Formula  Space group  System  experiment  Functional  Remark  Result
LaSc2In2N5  C2/m, No. 12  -  -  PBEsol  doubtful  harmonic average of the effective mass of holes over crystal directions 0.624 m_e
HfPtSi  F-43m, No. 216  -  -  SCAN+rVV10  -  formation energy -1.3 eV per atom
LaCuAl3  Fmm2, No. 42  -  -  PBEsol  -  cell volume per atom 19 A^3/atom
ZnMoN2  P6_3mc, No. 186  (10-10) plane strained biaxially by +3%, remaining dimensions unchanged  -  PET-MAD-S 1.6 (machine-learned potential)  without LO-TO splitting  highest-frequency Γ mode without LO–TO splitting 768 cm⁻¹
Ti3Au2  I4/mmm  -  -  HSE12  -  DOS within ~0.2 eV of EF 0.681 states/eV per atom
YSc4GaN6  P-3m1, No. 164  -  -  LDA  -  cell volume per atom 11 A^3/atom
Mg2TiGeO6  C2/m, No. 12  -  -  r2SCAN  without LO-TO splitting  highest-frequency Γ mode without LO–TO splitting 730 cm⁻¹
ScLaPt2Al2  P-3m1, No. 164  -  -  SevenNet-l3i5 (machine-learned potential)  -  second-order elastic constant C44 15.78 GPa; polycrystalline Poisson's ratio ν (Hill average) 0.408
Ge5S2Se3  I4/mmm  -  -  vdW-DF2  -  softest optical mode frequency at q = 0 (negative if unstable) -140.6 cm⁻¹
Nb2GaC MAX phase  P63/mmc  +1.6% biaxial strain in the (10-10) plane  -  r²SCAN+D3(BJ)-ATM  -  cell volume per atom 15 A^3/atom
calcium metagermanate perovskite  Pnma, No. 62  -2.25% isotropic strain within the (100) plane  -  PET-MAD-S 1.6 (machine-learned potential)  -  strain-induced change in total energy 14.19 meV per atom; average in-plane stress (σxx + σyy)/2 (tensile > 0) -10.04 GPa
YB  P2_1/m, No. 11  -  -  r2SCAN  -  DOS within ~0.4 eV of EF 0.612 states/eV per atom
LiCdBi  F-43m, No. 216  -  -  LDA  -  bulk elastic modulus 41 GPa
NaAg2GaCl6  R3, No. 146  -  -  r²SCAN+SOC  -  harmonic average of the effective mass of holes over crystal directions 2.991 m_e
Ru2Cu  I4/mmm  on the lattice of Ru2Pt  -  HSE06  -  DOS within ~0.2 eV of EF 0.622 states/eV per atom; average electron speed at the Fermi level 6.046 10⁵ m/s
K4SiGeP4  I222, No. 23  +2% [001] uniaxial strain, lateral dimensions fixed  -  PBEsol  -  softest optical mode frequency at q = 0 (negative if unstable) 74.93 cm⁻¹; mean electronic dielectric constant ε∞ 5.877; zero-frequency electronic refractive index (directional average) 2.424
Mg5ZnTe6  P-31m, No. 162  uniaxial strain ε = -1% along [0001]  -  r2SCAN  -  cell volume per atom 26 A^3/atom
selenium oxydifluoride  P2_1/m, No. 11  -  -  PBEsol+D3  doubtful: it relaxed to a cell whose proportions differ from the given one's by over 8%; without LO-TO splitting  highest-frequency Γ mode without LO–TO splitting 931 cm⁻¹
Ba3As5PN8O6  P1, No. 1  -  -  r2SCAN  -  harmonic average of the effective mass of holes over crystal directions 1.984 m_e; frequency of the highest optical mode at Γ in the computed cell 1089 cm⁻¹; mixing energy relative to Ba3P6N8O6 and Ba3As6N8O6 in the P-3 structure 0.488 meV per atom
Ag2GeS3  Cmc2_1, No. 36  -  volume = 22.06 Å³/atom (diffraction)  SevenNet-0 (machine-learned potential)  -  cell volume per atom 23 A^3/atom
Ti2CoIn  F-43m, No. 216  -  -  r2SCAN  doubtful  softest optical mode frequency at q = 0 (negative if unstable) 157.3 cm⁻¹
MoPt  P4/nmm, No. 129  -  -  MS-PBEl  -  DOS within ~0.2 eV of EF 0.572 states/eV per atom; average electron speed at the Fermi level 5.655 10⁵ m/s
Pd2Ga3  P-3m1, No. 164  -  -  HSE06  -  formation energy -0.7 eV per atom
V4ZnC2P  P-6m2, No. 187  using the V4AlC2P cell parameters  -  PBEsol  -  ρph(300 K) in the ab plane 29.98 μΩ cm; phonon-limited resistivity along the c axis at 300 K 34.53 μΩ cm; total EPC strength λ 0.212; mean free path of electrons at 300 K 7.176 nm